InAlPAs (space group R3m), +6.75% shear strain between [1-100] and [0001] / PBE+D3 / energy relative to the unstrained structure: 9.789 meV/atom / shear stress component: 1.871 GPa
Fe3 Mn4 O12 Pb1 (space group R-3, No. 148) / PBE+U / total magnetic moment per atom: 0.00 μ_B/atom
spinel manganese gallate, uniaxial strain ε = -3% along [110] / MACE-MPA-0+D3(BJ) (machine-learned potential) / energy relative to the unstrained structure: 5.191 meV/atom / stress along the uniaxial loading direction (positive for tension): -5.029 GPa
WMoTe4 (space group Pmma) / LDA (remark: doubtful) / hole effective mass m_h* harmonically averaged over directions: 1.526 m_0
cotunnite-type calcium hydride (space group Pnma, No. 62) / r2SCAN / atomic volume: 11.8 Å3/atom [measured: volume = 12.23 Å³/atom (293 K, diffraction)]
Hf2 Si4 W1 Zr1 (space group Pmmm, No. 47), pressurized to 12 GPa / r2SCAN / atomic volume: 15.5 Å3/atom
lead(II) selenide (space group Fm-3m, No. 225), using the PbS cell parameters / optB88-vdW / polycrystalline shear modulus in the Voigt-Reuss-Hill approximation: 33.65 GPa / VRH Young's modulus: 88.06 GPa / second-order elastic constant C11: 193.8 GPa / second-order elastic constant C12: 18.10 GPa / second-order elastic constant C44: 15.37 GPa [measured: unstrained PbSe (Fm-3m): Young's modulus = 64.3 GPa (polycrystal, PECS sintered, resonant ultrasound spectroscopy), C11 = 124 GPa (300 K), C12 = 19 GPa (300 K); unstrained PbSe (clausthalite, Fm-3m): shear modulus = 25.9 GPa; unstrained PbSe (rock salt, Fm-3m): C44 = 15.9 GPa (298 K)]
Li5FeSi2O8 (space group C2) / r2SCAN / total magnetic moment per atom: 0.31 μ_B/atom
delta1-molybdenum mononitride / LDA (remark: without LO-TO splitting) / highest phonon wavenumber at q = 0 (without LO–TO splitting): 523 cm^-1
K2SeOF4 (space group Cmcm) / SCAN / theoretical band gap: 5.52 eV
Hf1 O8 Zr3 (space group Pmm2, No. 25), uniaxial strain ε = -2.4% along [010] / RPBE / effective mass of electrons: 0.85 m_0
Al1 P2 Sc1 (space group P3m1, No. 156), pressurized to 1 GPa / HSE06 / theoretical lowest direct band-gap energy E_dir: 2.688 eV
Ga1 In1 N2 (space group P3m1, No. 156), uniaxial strain ε = +1.2% along [0001] / GFN1-xTB (tight binding) / lowest optical phonon frequency at Γ (imaginary shown as negative): 79.64 cm^-1
tantalum diselenide (space group P63/mmc, No. 194) / PBE+D3(BJ) / density of states within about 0.2 eV of the Fermi energy: 0.812 states/eV per atom
Ag1 In3 Ni2 (space group Cmmm, No. 65) / LDA / density of states within about 0.2 eV of the Fermi energy: 0.488 states/eV per atom
Mo1 Si6 W2 (space group C2/m, No. 12), (010) biaxial strain, ε = +0.5% / PBEsol / lowest optical phonon frequency at Γ (imaginary shown as negative): 128.2 cm^-1
S1 Se1 Sn2, two-dimensional structure / HSE06@PBE / ionization potential (IP): 4.65 eV
WReS2Se2 (space group P-6m2) / LDA / theoretical band gap: 0.00 eV
Hf1 S2 Se2 Sn1 (space group Pm, No. 6) / r²SCAN+rVV10 / theoretical band gap: 0.00 eV
Br2 Cu1 Na1 (space group R-3m, No. 166) / r²SCAN+rVV10 / effective mass of electrons: 0.27 m_0
Al1 Ge1 O6 Si1 (space group P2, No. 3), (001) biaxial strain, ε = +0.8% / LDA / longest Ge bond length in the first coordination shell: 1.749 Å / relative change in the (001) interplanar spacing: -1.150 %
Mo1 Ru3 Ti2 (space group P4/mmm, No. 123) / PET-OMAD-S (machine-learned potential) / second-order elastic constant C44: 107.2 GPa / Poisson's ratio (Voigt–Reuss–Hill average): 0.312 / longitudinal sound velocity v_l (polycrystalline): 6.194 km s⁻¹ / isotropic aggregate V_S: 3.235 km s⁻¹ / Debye temperature Θ_D from the average sound velocity: 445.3 K
Cu3 In1 O2 (space group R-3m, No. 166), pressurized to 10 GPa / r2SCAN / atomic volume: 13.8 Å3/atom
ZrMo2N3 (space group C2/m) / PBE / mass density: 8.361 g/cm3 / mean nearest-neighbor separation: 2.163 Å / a: 13.75 Å / unit-cell edge length b: 3.074 Å / unit-cell parameter c: 6.409 Å / interaxial angle β in the conventional cell: 107.5 °
Ce1 Gd3 O4 (space group Amm2, No. 38) / PBE / a: 3.830 Å / unit-cell edge length b: 7.669 Å / unit-cell parameter c: 10.84 Å / mass density: 7.053 g/cm3 / mean nearest-neighbor separation: 2.335 Å / smallest first-neighbour distance of cerium: 2.320 Å
Mg1 O2 Zn1 (space group Pmm2, No. 25) / PBEsol (remark: without LO-TO splitting) / highest phonon wavenumber at q = 0 (without LO–TO splitting): 595 cm^-1
BiSb5Se9, sheet, +2.4% uniaxial strain in its plane, at right angles to a shortest lattice vector, other dimensions held / HSE06@PBE / CBM depth below vacuum: 4.84 eV
Hf1 N5 Ti1 Zr3 (space group Cm, No. 8), uniaxial strain ε = +1.2% along [001] / PBEsol / atomic volume: 11.3 Å3/atom
titanium monocarbide (space group P3m1, No. 156) / revPBE (remark: doubtful: the gap is so narrow that the bands may be crossed or inverted) / theoretical band gap: 0.04 eV
BaCaTi2O6 (space group Amm2), on the lattice of BaSrTi2O6 / B3LYP / theoretical band gap: 3.76 eV
Co1 Ni1 Ru1 Ta1 (space group F-43m, No. 216) / LDA (remark: doubtful: it includes the strain energy of another functional's geometry) / formation energy: -0.02 eV/atom
Si4 Ti3 W1 (space group Pmm2, No. 25) / PET-MAD-S 1.6 (machine-learned potential) / bulk modulus: 148 GPa